Calculated properties

- barium pyrovanadate (C2/m): r²SCAN+D3(BJ) average volume per atom 18.0 Å3/atom
- FeMn₃B₂ (Fmm2), +2% (001) biaxial strain: DFT-PBEsol average volume per atom 8.6 Å3/atom
- Sc₉HfZr₂ (Immm): DFT-PBEsol average volume per atom 22.7 Å3/atom
- ordered Mg₀.₇₅Zn₀.₂₅O (P4/nmm): vdW-DF-cx average volume per atom 9.7 Å3/atom
- TlNaAg₂Se₂ (P-3m1): PET-MAD-S 1.6 (machine-learned potential) average volume per atom 24.5 Å3/atom
- LuScO2 (R-3m): r²SCAN50 average volume per atom 15.9 Å3/atom
- HfZr₂Zn₃ (P4/mmm): DFT-r2SCAN average volume per atom 18.1 Å3/atom
- NiAs-type barium monoxide: WC average volume per atom 20.1 Å3/atom
- ordered Mg₀.₄Cd₀.₆S (R3m), -0.75% (0001) biaxial strain: AM05 average volume per atom 24.2 Å3/atom
- BaSI (Immm): PET-MAD-S 1.6 (machine-learned potential) average volume per atom 40.0 Å3/atom
- Sr2AsCl (R-3m), +3% biaxial strain in the (0001) plane: DFT-r2SCAN average volume per atom 32.2 Å3/atom
- ordered In₀.₅Ga₀.₅P (P3m1), -1.5% uniaxial deformation along [1-100]: DFT (LDA) average volume per atom 22.0 Å3/atom
- BiTeS (C2/m): DFT (LDA) average volume per atom 29.2 Å3/atom
- Nb₁₀MnRe (I4/mmm): DFT (LDA) average volume per atom 16.3 Å3/atom
- Lu2CuO4 (Cmce): MACE-MPA-0 (machine-learned potential) average volume per atom 11.9 Å3/atom
- pyrochlore Lu2Ge2O7 (Fd-3m): r²SCAN+rVV10 average volume per atom 10.7 Å3/atom [observed: Lu2Ge2O7 (P41212): volume 12.57 Å³/atom (diffraction)]
- PdB (I4₁/amd): DFT-r2SCAN average volume per atom 10.6 Å3/atom
- GaAlNAs (Cc): DFT-PBEsol average volume per atom 15.8 Å3/atom
- InGaAl2Sb4 (I-4): PET-MAD-S 1.6 (machine-learned potential) average volume per atom 30.6 Å3/atom
- CsAcSe₂ (P6₃/mmc), +0.8% (11-20) biaxial strain: DFT-r2SCAN average volume per atom 39.3 Å3/atom
- InAlGa2TeSe3 (Cm): DFT (LDA) average volume per atom 26.5 Å3/atom
- SrGaAlSe₄ (P4/nbm): Hartree-Fock average volume per atom 30.3 Å3/atom
- Zn2SnSiSbP3 (P1): DFT-r2SCAN average volume per atom 22.6 Å3/atom
- ordered Mg₀.₅Zn₀.₅S₀.₇₅Se₀.₂₅ (P3m1): HSE12s average volume per atom 22.1 Å3/atom